MoW3S8 (Pmm2) by PET-OMAD-S (machine-learned potential) (remark: doubtful: it includes the strain energy of another functional's geometry) -> E_form -0.93 eV/atom
Mg2RbAsSe (#119) by MACE-MPA-0 (machine-learned potential) -> E_form -0.78 eV/atom
Zr2HfSe6 (#71) by LDA (remark: doubtful: it includes the strain energy of another functional's geometry) -> E_form -1.08 eV/atom
Sn4S3Se4Te (#156) by LDA (remark: doubtful: it includes the strain energy of another functional's geometry) -> E_form -0.15 eV/atom
Fe3Cu9Gd2Sb7 (#174) by PBE+U -> E_form -0.06 eV/atom
AlSr2VO6 (P4/mmm) by TPSS (remark: doubtful: it includes the strain energy of another functional's geometry) -> E_form -2.89 eV/atom
LiTl2SbI6 (#225) by PET-OMat-S (machine-learned potential) -> E_form -0.69 eV/atom
SiC (silicon carbide) (#194) by GGA-PBEsol (remark: doubtful: it includes the strain energy of another functional's geometry) -> E_form 0.44 eV/atom [experiment: SiC (F-43m): formation enthalpy -73.1 kJ/mol (give or take 0.033, at 298 K)]
MgPbS2 (#166) by GGA-PBEsol -> E_form -0.97 eV/atom
Co4Nb2TaTi (#38) by PET-OMat-S (machine-learned potential) -> E_form -0.19 eV/atom
KYIrO4 (I4mm) by GGA-PBEsol -> E_form -1.85 eV/atom
NbTaMoC3 (#156) by r²SCAN -> E_form -0.44 eV/atom
ordered AlP0.6Sb0.4 (#160) by SCAN -> E_form -0.44 eV/atom
TiZr3Ba4O12 (#123) by GGA-PBEsol -> E_form -3.33 eV/atom
BaCO3 (barium carbonate) (#12) by PBE+D3 (remark: doubtful: it includes the strain energy of another functional's geometry) -> E_form -2.30 eV/atom [experiment: BaCO3 (witherite, Pnma): formation enthalpy -1210.8 kJ/mol (298 K)]
FeBaCsO3 (#64) by PBE+U -> E_form -2.18 eV/atom
Hf2Si6C7Ge (#156) by MACE-MPA-0 (machine-learned potential) -> E_form -0.10 eV/atom
Al2YLaO6 (#123) by GGA-PBE -> E_form -3.21 eV/atom
In4ZnMgN4F4 (#216) by SevenNet-0 (machine-learned potential) -> E_form -0.80 eV/atom
ZrHfSiN3 (#156) by SevenNet-l3i5 (machine-learned potential) -> E_form -1.09 eV/atom
TaTiN2 (#141) by GGA-PBE -> E_form -1.32 eV/atom
cubic FeVSb by GGA-PBEsol -> E_form -0.28 eV/atom
ordered Ge0.2Sn0.8C (#160) by LDA (remark: doubtful: it includes the strain energy of another functional's geometry) -> E_form 0.94 eV/atom
Li2SiO3 (Cmc21) by LDA (remark: doubtful: it includes the strain energy of another functional's geometry) -> E_form -2.77 eV/atom [experiment: formation enthalpy -1648.1 kJ/mol, or -2.8469 eV/atom (298 K)]